At the DFT (PBEsol) level, the (110) surface of Sc2InN3 in I4/mmm (6.8 Å film) shows a VBM depth below vacuum of 4.1 eV.
According to r2SCAN+D3(BJ), an atomically thin sheet of 24H-cadmium(II) iodide (4 ML) has a me* of 0.47 m0.
According to r2SCAN meta-GGA, neutral antisite selenium on the sulfur sublattice (next to 2 Hf and 1 Sn) in a sheet of SnHf3Se2S6 (36-atom supercell) has a VBM depth below vacuum of 6.6 eV.
According to MACE-MPA-0 (machine-learned potential), a palladium atom occupying a rhodium lattice site in cubic Laves phase Rh2Ca (substitution level 1/16) has a substitution energy of -0.4 eV.
At the DFT (PBEsol) level, the (110) surface of 3C-SiC in F-43m (9.3 Å film, hydrogen-capped) shows a VBM depth below vacuum of 5.1 eV.
At the DFT (PBE) level, a (001) film of ZrNi (about 8 Å thick) shows a calculated band gap of 0.0 eV.
According to HSE06@PBE, the (001) surface of Ge2Si3 in C2/m (5.4 Å film, hydrogen-capped) has a CBM depth below vacuum of 2.7 eV.
According to r2SCAN meta-GGA, perovskite calcium zirconium sulfide in Pnma, No. 62 (remark: doubtful: it includes the strain energy of another functional's geometry) has an E_f of -2.0 eV atom⁻¹.
According to HSEsol, a (11-20) slab of Zn2MgS3 in R3m, No. 160 (slab thickness = 7.7 Å) has a calculated minimum direct band gap of 3.983 eV.
According to PET-MAD-S 1.6 (machine-learned potential), Ti5C2N3 in C2/m has a G_VRH of 171.1 GPa and a VRH Young's modulus of 420.4 GPa. When Ti5C2N3 (alloy, Fm-3m) is measured, the Young's modulus is 459 GPa (298 K, sound velocity). When TiC0.40N0.60 (alloy, Fm-3m) is measured, the shear modulus is 199 GPa (296 K, surface Brillouin scattering).
At the r2SCAN+rVV10 level, Pt3NiY4Sb4 in P-43m, No. 215 shows an E_f of -1.3 eV atom⁻¹.
According to DFT (PBE), Sc substituting for Zr in rock-salt ZrN in Fm-3m (1 in 16) has a substitution energy of -0.6 eV.
According to DFT (PBEsol), ZrHf5N6 in C2/m, No. 12 has an a-axis length of 16.55 angstrom, a cell length b of 3.179 angstrom, a lattice parameter c of 5.514 angstrom and a conventional unit-cell parameter β of 109.4 deg.
At the DFT (PBEsol) level, Ir2Zn11 in I-43m shows an electronic density of states near the Fermi level (within about 0.4 eV) of 0.320 states/eV per atom.
According to DFT (PBEsol), a zinc atom occupying a boron lattice site in calcite lutetium orthoborate in R-3c, No. 167 (with 16.7% zinc) has an a-axis length of 4.999 angstrom, a lattice parameter c of 16.02 angstrom, a ⟨d⟩ from the doped site to its 3 NNs of 1.819 angstrom and a change in average atomic volume of 2.753 %.
According to PBE+D3(BJ), an atomically thin sheet of VHfS4 in P2/c, No. 13 (2 ML) has an average nearest-neighbor distance ⟨dNN⟩ of 2.395 angstrom, a thickness excluding van der Waals radii of 8.621 angstrom and a mean layer spacing of 5.646 angstrom.